CsCO2N5 (C2/c): theory against experiment

Volume
- measured: 15.26 Å³/atom (100 K, diffraction)
- calculated, DFT-r2SCAN: 15.73 Å³/atom